crystal; space group; method; remark; theoretical band gap [eV]; lab value
MgCd2ZnTe4; I-4; HSE06+D3; -; 2.28; -
P4O6; P21/m; r²SCAN+rVV10; -; 3.90; -
orthorhombic magnesium germanium nitride; -; HSE06 hybrid DFT; -; 4.18; MgGeN2 (Pna21): band gap = 4.28 eV (film, optical transmittance)
GeSiS3; P21/c; G0W0 with spin-orbit coupling; -; 3.31; -
Ba2Zr3Nb4O18; P21/c; GW (G0W0 from r²SCAN); -; 5.26; -
NdZnSbO; P4/nmm; HSE06+D3; 4f levels left out; 0.84; -
Te3SeO8; P-1; HSE06+D3; -; 4.02; -
Bi(N3)3 (bismuth(III) azide); P-1; HSE06 hybrid DFT; -; 3.08; -